Calculated properties

1. PbIrPAs in P3m1, -1% biaxial strain in the (0001) plane: LAK DOS within ~0.2 eV of EF 0.393 states/eV per atom, average vF 6.919 10⁵ m/s
2. trigonal NbSSe in No. 164: r²SCAN DOS within ~0.2 eV of EF 0.849 states/eV per atom
3. orthorhombic ordered SnS0.25Se0.75 in No. 25: rev-vdW-DF2 ΔEf -0.49 eV/atom
4. monoclinic Sr2SeSO2 in No. 9: PBEsol hole effective mass (harmonic mean over directions) 1.337 mₑ
5. tetragonal SrHfO3 in I4/mcm, -2.4% biaxial strain in the (001) plane: PET-MAD-S 1.6+D3(BJ) (machine-learned potential) V/N 13.1 Å^3/atom
6. hexagonal WMo2ReSe8 in No. 187: PBE+D3(BJ) calculated energy band gap 0.00 eV
7. rhombohedral CrNbN2 in No. 166: SevenNet-l3i5 (machine-learned potential) V/N 9.7 Å^3/atom
8. monoclinic PdNi3Ge4 in No. 6, -1.6% [100] uniaxial strain: PBE DOS within ~0.2 eV of EF 0.332 states/eV per atom, ΔE vs. the undeformed cell 1.730 meV/atom, uniaxial tensile stress (negative in compression) -2.250 GPa
9. orthorhombic MnFe7 in No. 65, (010)-plane biaxial strain: +1%: LDA (VWN) DOS within ~0.2 eV of EF 1.077 states/eV per atom, spin polarization near the Fermi level 41.79 %, largest on-site spin moment 2.149 Bohr magnetons
10. hexagonal TlGeN2 in No. 194, at 3 GPa: PBEsol volumetric strain -5.072 %
11. orthorhombic aluminum tantalate in No. 65, (100)-plane biaxial strain: +1%: LDA V/N 10.3 Å^3/atom [lab value: unstrained AlTaO4 (C2/m): volume 11.73 Å³/atom (diffraction)]
12. SrHg2As2 in I4/mmm: PET-OMat-S (machine-learned potential) wavenumber of the lowest-lying optical phonon at the Brillouin zone centre (negative if imaginary) 25.71 1/cm
13. monoclinic Si2GeN4 in No. 11, +2% [100] uniaxial strain: GLLB-SC hole effective mass (harmonic mean over directions) 1.238 mₑ
14. BaPbSn2O6 in P4/mmm: r²SCAN ΔEf -2.04 eV/atom
15. monoclinic HfSiN2O in No. 4, keeping the GeSiN2O lattice: r²SCAN0 calculated lowest direct bandgap 5.795 eV
16. cubic KYHf2O6 in No. 225: PBEsol (remark: doubtful) hole effective mass (harmonic mean over directions) 1.260 mₑ